MgGeO3 in P21/m
functional: r2SCAN meta-GGA
calculated electronic band gap: 3.97 eV
expt.: MgGeO3 (Pbca): optical gap = 5.68 eV (polycrystal, 295 K, diffuse reflectance)

NbCo6Cu5 in Cmmm
functional: r2SCAN meta-GGA
remark: doubtful: it relaxed to a cell whose proportions differ from the given one's by over 8%
isotropic aggregate VP: 5.233 km/s
polycrystalline shear wave velocity: 2.428 km/s
Debye temperature derived from elastic moduli: 357.5 K

Co7Cu in Fm-3m
functional: BEEF-vdW
net magnetization: 1.48 Bohr magnetons per atom

BaYAs in I4/mmm
functional: DFT (PBEsol)
density of states within about 0.2 eV of the Fermi energy: 1.093 states/eV per atom

Na2ReF6 in P-3m1
functional: DFT (PBEsol)
enthalpy of formation: -2.33 eV per atom

Ag2ZnGeSe4 in Pmn21
functional: r2SCAN meta-GGA
enthalpy of formation: -0.38 eV per atom

BaSbAs2 in C2/m, under an applied pressure of 2 GPa
functional: PET-MAD-S 1.6 (machine-learned potential)
mean atomic volume: 28.7 Å^3/atom

Cr3Pt7 in C2/m
functional: HSE06 hybrid DFT
net magnetization: 0.96 Bohr magnetons per atom
expt.: Cr0.3Pt0.7 (phase not stated): saturation moment per atom = 0.52 μB (20 K, ordered alloy)

SnHfMoS6 in P3m1
functional: r2SCAN+SOC
density of states within about 0.2 eV of the Fermi energy: 0.195 states/eV per atom

chalcopyrite CdSiAs2 in I-42d
functional: HSE06 hybrid DFT
calculated direct gap Eg,dir: 1.478 eV
direction-averaged hole mass mh (harmonic mean): 0.181 mₑ
expt.: band gap = 1.55 eV

C7H5NO5 in P-1, -0.8% biaxial strain in the (100) plane
functional: HSE06+D3
mean atomic volume: 9.8 Å^3/atom
expt.: unstrained C7H5NO5 (P-1): volume = 10.21 Å³/atom (298 K, diffraction)

Pt2NiAgAl8 in P2/m
functional: HSE06 hybrid DFT
density of states within about 0.4 eV of the Fermi energy: 0.280 states/eV per atom

Ba2AlGaSn2H2 in P3m1
functional: GLLB-SC
direction-averaged hole mass mh (harmonic mean): 0.111 mₑ

NbRuGe in P-6m2
functional: DFT-LDA
calculated electronic band gap: 0.00 eV

Cu2CdSnTe4 in Aem2
functional: PET-OMAD-S (machine-learned potential)
polycrystalline shear wave velocity: 1.491 km/s
Debye temperature derived from elastic moduli: 161.6 K

BaCu4Se3 in Cmcm
functional: SevenNet-0 (machine-learned potential)
K0: 50 GPa

MnFe3Se4 in P-42m
functional: SevenNet-0 (machine-learned potential)
lowest zone-center optical phonon frequency (negative if imaginary): 82.81 cm-1

Al6SbAs5 in R3
functional: GFN1-xTB (tight binding)
second-order elastic constant C44: 20.51 GPa
νH: 0.332
Vickers hardness HV from an empirical formula: 3.775 GPa
isotropic aggregate VP: 4.925 km/s
polycrystalline shear wave velocity: 2.469 km/s
Debye temperature derived from elastic moduli: 293.3 K

Zr2S3Se in Fmm2, at 4 GPa
functional: r2SCAN+D3(BJ)
calculated electronic band gap: 0.00 eV

ScWMo4 in C2/m, +1% [001] uniaxial strain
functional: r2SCAN meta-GGA
cell parameter a: 10.17 Å
length of lattice vector b: 3.170 Å
cell length c: 6.446 Å
crystal density: 10.33 g/cc
mean nearest-neighbor separation: 2.719 Å
distance from tungsten to the closest atom in its first coordination shell: 2.781 Å

Sr2AuP in R3m
functional: N12
remark: doubtful
direction-averaged hole mass mh (harmonic mean): 1.695 mₑ

Ag2ScInS4 in P2221
functional: DFT (PBEsol)
enthalpy of formation: -0.76 eV per atom

C26H8Br2F14N2O4 in P-1, at 1 GPa
functional: HSE06+D3
remark: doubtful
direction-averaged hole mass mh (harmonic mean): 4.760 mₑ

HfNi2Al5 in I4/mmm
functional: SG4
mean atomic volume: 14.3 Å^3/atom

C2H5N11O2 in P-1, at 4.5 GPa
functional: PET-OMat-S+D3(BJ) (machine-learned potential)
mean atomic volume: 8.8 Å^3/atom
expt.: C2H5N11O2 (P-1) at ambient pressure: volume = 10.44 Å³/atom (153 K, diffraction)

InAl2GaP3As in Pm
functional: HLE17
calculated direct gap Eg,dir: 1.888 eV

SrMnSn3 in Pm-3m, constrained to the SrMnGa3 lattice
functional: SevenNet-l3i5 (machine-learned potential)
isotropic aggregate VP: 4.277 km/s
polycrystalline shear wave velocity: 1.883 km/s
Debye temperature derived from elastic moduli: 227.5 K

CrIr3 in P63/mmc, +2.25% [0001] uniaxial strain
functional: SevenNet-l3i5 (machine-learned potential)
E_strained − E_unstrained: 8.115 meV/atom
uniaxial stress (+ tensile, − compressive): 8.427 GPa

Li2PtH6 in Fm-3m
functional: DFT-LDA
mean atomic volume: 7.7 Å^3/atom

YRu2Cd3 in P6/mmm, under an applied pressure of 15 GPa
functional: DFT (PBEsol)
density of states within about 0.2 eV of the Fermi energy: 0.856 states/eV per atom

D022 NbNi3, +2% [001] uniaxial strain
functional: r2SCAN meta-GGA
cell parameter a: 3.582 Å
cell length c: 7.566 Å
crystal density: 9.203 g/cc
mean nearest-neighbor separation: 2.533 Å
distance from nickel to the closest atom in its first coordination shell: 2.533 Å
distance from Ni to its farthest first-shell neighbor: 2.605 Å
expt.: unstrained NbNi3 (γ'' (body-centred tetragonal), I4/mmm): a = 3.624, c = 7.406 Å

Bi6Se4S2Te3 in C2/m
functional: r2SCAN+D3(BJ)
conduction-band effective mass: 0.17 mₑ